Calculations on CHgN<sub>2</sub> (space group P2<sub>1</sub>/c, no. 14) ((001) plane strained biaxially by -1.5%) with rev-vdW-DF2 yield a median ħω of optical transitions of 5.866 eV, an energy relative to the unstrained structure of 1.784 meV/atom and a ⟨σ<sub>∥</sub>⟩ (tension positive) of -1.155 GPa.

Calculations on Cr<sub>2</sub>U (space group Fd-3m, no. 227) with HSE06 yield a calculated energy band gap of 0.00 eV.

Calculations on CdS<sub>2</sub>Sn (space group R-3m, no. 166) (at 1.5 gigapascals) with r2SCAN+rVV10 yield a calculated energy band gap of 0.40 eV.

Calculations on rhombohedral BaO<sub>3</sub>Ti (space group R3m, no. 160) with G0W0+BSE yield an E<sub>b</sub> (lowest direct exciton) of 0.537 eV, an energy of the lowest optically active exciton of 3.986 eV and an index of refraction n at a wavelength of 589 nm accounting for electron-hole attraction of 2.402. Experiment gives BaO3Ti (perovskite) a refractive index of 2.4 (single crystal, n0).

Calculations on BaHfP2 (space group R-3m) with PET-OMat-S (machine-learned potential) yield a shear modulus (VRH average) of 44.87 GPa, an E<sub>Hill</sub> of 111.9 GPa, a stiffness matrix element C11 of 124.6 GPa, a stiffness matrix element C12 of 35.61 GPa, a stiffness matrix element C13 of 51.61 GPa and a stiffness matrix element C33 of 139.7 GPa.

Calculations on Cu<sub>2</sub>Fe (space group Fmmm, no. 69) ((001) plane strained biaxially by -0.75%) with PBEsol (remark: not the ground state) yield a V/N of 11.2 A^3/atom.

With r2SCAN+D3(BJ), we obtain for 1T-PtSe<sub>2</sub> (+1% strain applied along the [11-20] axis) a density of electronic states g(E) within roughly 0.2 eV on either side of the Fermi level of 0.176 states/eV per atom, a ⟨v<sub>F</sub>⟩ of 3.530 10⁵ m/s, an energy relative to the unstrained structure of 0.903 meV/atom and a uniaxial stress (tension positive) of 1.262 GPa.

With HSE06+BSE, we obtain for B<sub>4</sub>CCl<sub>6</sub>O (space group R3m, no. 160) (at 1.5 gigapascals) an E<sub>b</sub> (lowest direct exciton) of 2.048 eV, an energy of the lowest optically active exciton of 3.482 eV and an index of refraction n at a wavelength of 589 nm accounting for electron-hole attraction of 1.912.

Calculations on BaAg2SnSe3Te (space group P1) (-1% biaxial strain in the (001) plane) with LDA yield a V/N of 27.0 A^3/atom.

With N12, we obtain for AlCTa<sub>2</sub> MAX phase a V/N of 14.0 A^3/atom.

With HSE06+D3(BJ), we obtain for C18Br6 (space group Fdd2) a calculated energy band gap of 2.24 eV.

Calculations on BaBiFSe<sub>2</sub> (space group P4/nmm, no. 129) (+1% strain applied along the [110] axis) with PBEsol (remark: doubtful: two programs disagree under PBEsol) yield a direction-averaged hole mass m<sub>h</sub> (harmonic mean) of 0.338 m_e.

Calculations on Pt<sub>2</sub>Si<sub>2</sub>TiW (space group P2<sub>1</sub>/m, no. 11) with PET-OMat-S (machine-learned potential) yield a V/N of 14.8 A^3/atom.

Calculations on GeLiPdSc (space group P-43m, no. 215) ((111) plane strained biaxially by -1%) with r2SCAN yield a cell length a of 6.373 Å, a D<sub>calc</sub> of 5.929 g cm⁻³, a mean nearest-neighbor separation of 2.631 Å and a lattice strain perpendicular to the (111) planes of 1.018 %.

With PET-MAD-S 1.6 (machine-learned potential), we obtain for B<sub>2</sub>In<sub>3</sub>Sb<sub>5</sub> (space group C2/m, no. 12) (remark: without LO-TO splitting) a highest optical phonon frequency at Γ of 446 1/cm.

With r2SCAN, we obtain for C<sub>8</sub>H<sub>8</sub>O<sub>2</sub>Se<sub>2</sub> (space group P-1, no. 2) an electron effective mass of 3.15 m_e.

Calculations on beta1-Cu3Al (space group Fm-3m) (-0.5% uniaxial strain along [111]) with HSE06 yield a density of electronic states g(E) within roughly 0.2 eV on either side of the Fermi level of 0.211 states/eV per atom and a ⟨v<sub>F</sub>⟩ of 14.91 10⁵ m/s.

With r2SCAN+D3(BJ), we obtain for ZnAs2Te (space group R3m) (-0.5% biaxial strain in the (0001) plane) a direction-averaged hole mass m<sub>h</sub> (harmonic mean) of 0.251 m_e, an energy relative to the unstrained structure of 0.503 meV/atom and a ⟨σ<sub>∥</sub>⟩ (tension positive) of -0.583 GPa.

Calculations on ordered Cd<sub>0.75</sub>Mg<sub>0.25</sub>S<sub>0.5</sub>Te<sub>0.5</sub> (space group Pmm2, no. 25) with BLYP+D3 yield an electron effective mass of 0.11 m_e.

Calculations on ordered FeCo<sub>2</sub>Al<sub>0.5</sub>Ga<sub>0.5</sub> (space group P4/nmm, no. 129) with MS-PBEl yield a density of electronic states g(E) within roughly 0.4 eV on either side of the Fermi level of 0.319 states/eV per atom, a spin polarization around the Fermi energy of 34.67 % and a largest single-site spin moment (m<sub>max</sub>) of 2.816 Bohr magnetons.

Calculations on Co<sub>3</sub>Ni<sub>2</sub>Pt (space group P2/m, no. 10) (+0.75% strain applied along the [010] axis) with r2SCAN yield a total magnetic moment per atom of 1.27 μB per atom.

With HSE06, we obtain for LaO<sub>3</sub>Sc (space group P3m1, no. 156) a calculated smallest direct gap of 5.339 eV. Experimentally, LaO3Sc (Pnma) has a band gap of 6.0 eV (onset of optical conductivity).

Calculations on B₂CeFe₃ (space group P6/mmm) with PBEsol yield a V/N of 10.7 A^3/atom.

With PBEsol, we obtain for CoHfInPd (space group P-43m, no. 215) a spin polarization around the Fermi energy of -11.03 %, a magnetocrystalline anisotropy energy E<sub>MCA</sub> (positive favors an easy axis) of 0.000 meV/atom, a magnetocrystalline anisotropy constant K (K > 0 for an easy axis) of 0.000 MJ/m³, an element-resolved orbital moment for the most magnetic element of 0.057 Bohr magnetons and an energy per atom referenced to the F-43m atomic arrangement of -37.92 meV/atom.